First-principles data

With PET-OMAD-S (machine-learned potential), we obtain for Pt$_2$TiSi (space group Pmc2$_1$) a softest optical mode frequency at q = 0 (negative if unstable) of 68.47 1/cm.
Experiment gives unstrained CaHBr (P4/nmm) a volume of 19.62 Å³/atom (diffraction). Calculations on CaHBr (space group P4/nmm) (+2% biaxial strain in the (001) plane) with r²SCAN+D3(BJ) yield a volume of 19.2 Å³/atom.
Calculations on InAl$_5$ (space group C2/m) with GGA-PBEsol (remark: without LO-TO splitting) yield a maximum zone-center phonon frequency (no LO-TO splitting) of 290 1/cm.
Calculations on Fe$_5$Co$_3$ (space group Im$\bar{3}$m) (+3% biaxial strain in the (111) plane) with GGA-PBEsol (remark: doubtful) yield a strain energy of 26.39 meV atom⁻¹.
With GGA-PBEsol, we obtain for hexagonal ReB2 (space group P63/mmc) (+1% uniaxial strain along [1-100]) an average lateral strain of -0.167 %.
With GGA-PBE, we obtain for ZrW2Mo (space group P2/m) (+3% shear strain between [001] and [010]) a computed band gap of 0.00 eV.
Calculations on Hf3Nb5N8 (space group Fmm2) (-1.5% biaxial strain in the (001) plane) with GGA-PBEsol yield a strain energy of 10.31 meV atom⁻¹ and a mean in-plane stress (negative in compression) of -10.22 GPa.
With GGA-PBE, we obtain for LiLaW2O8 (space group I-4) an effective mass of electrons of 1.89 m_e.
Calculations on Mg$_3$Sb$_2$ (space group P$\bar{3}$m1) with GGA-PBEsol (remark: without LO-TO splitting) yield a maximum zone-center phonon frequency (no LO-TO splitting) of 246 1/cm.
With GGA-PBEsol, we obtain for Al$_2$Mo (space group P$\bar{3}$m1) (remark: without LO-TO splitting) a maximum zone-center phonon frequency (no LO-TO splitting) of 407 1/cm.
Calculations on anti-CdI2-type Ta$_2$C (-1% biaxial strain in the (0001) plane) with LDA (remark: doubtful: the k-mesh, or the interpolation on it, may be too coarse) yield an electronic density of states near the Fermi level (within about 0.2 eV) of 0.227 states/eV per atom and an average v$_F$ of 3.937 10⁵ m/s.
Experimentally, unstrained W2B (I4/mcm) has a band gap of 0 eV (a metal, no gap). Calculations on W$_2$B (space group I4/mcm) (-1% biaxial strain in the (001) plane) with GGA-PBE yield a computed band gap of 0.00 eV.
With GGA-PBE, we obtain for PdNi$_3$SiGe$_3$ (space group Pm) an electronic density of states near the Fermi level (within about 0.2 eV) of 0.282 states/eV per atom.
Calculations on CrMoCN (space group R3m) with GGA-PBE yield an E$_{form}$ of -0.12 eV/atom.
Calculations on face-centered cubic Pt (at 16 GPa) with LAK yield an electronic density of states near the Fermi level (within about 0.2 eV) of 1.694 states/eV per atom and an average v$_F$ of 4.375 10⁵ m/s.
With rSCAN, we obtain for Cd4HgS2Te3 (space group Cm) an effective mass of electrons of 0.07 m_e.